DFT results

formula  symmetry  system  functional  volume per atom [Å³/atom]  experimental value
Ga<sub>5</sub>In<sub>2</sub>P<sub>5</sub>Sb<sub>2</sub>  R3m, No. 160  0.5 GPa  PET-OMAD-S (machine-learned potential)  24  -
Ag<sub>6</sub>CaSi<sub>2</sub>  P4/mmm, No. 123  -  r2SCAN meta-GGA  18  -
F<sub>6</sub>MgTc  R-3, No. 148  10 GPa  DFT (PBEsol)  11  -
La<sub>2</sub>LiMgRu<sub>2</sub>Si<sub>4</sub>  C222, No. 21  biaxial ε<sub>∥</sub> = +1.5%, (001) plane  SevenNet-l3i5 (machine-learned potential)  19  -
cubic B<sub>12</sub>Sc  -  -  PET-OMat-S (machine-learned potential)  8  volume = 7.80 Å³/atom (diffraction)
In<sub>3</sub>Ni<sub>4</sub>  I4/mmm, No. 139  -  r2SCAN meta-GGA  15  -
HfV4CN4  R3m  -  MACE-MPA-0 (machine-learned potential)  9  -
La2ZrSn2  Immm  -  r2SCAN meta-GGA  31  -
AgBiC<sub>2</sub>Zr<sub>4</sub>  P-6m2, No. 187  -  r2SCAN meta-GGA  18  -
AsCd<sub>3</sub>Cl<sub>3</sub>  Pm, No. 6  -  GAM  35  AsCd3Cl3 (Pnma): volume = 26.93 Å³/atom (diffraction)
As<sub>2</sub>CaMg<sub>2</sub>O<sub>8</sub>  R-3, No. 148  -  SevenNet-0 (machine-learned potential)  12  -
ordered Mg<sub>0.5</sub>Hg<sub>0.5</sub>Te<sub>0.125</sub>S<sub>0.125</sub>Se<sub>0.75</sub>  Cm, No. 8  -  MACE-MPA-0 (machine-learned potential)  29  -
B<sub>6</sub>CrTa<sub>4</sub>V  P2/m, No. 10  -  r2SCAN meta-GGA  11  -
AlCuSTe  Pmm2, No. 25  -  MACE-MPA-0 (machine-learned potential)  23  -
AuFe<sub>2</sub>Pd<sub>3</sub>  P4/mmm, No. 123  ferromagnetically ordered  DFT (PBEsol)  14  -
O<sub>5</sub>Ti<sub>4</sub>  I4/m, No. 87  +2% axial strain in the [001] direction  HSE06 hybrid DFT  10  -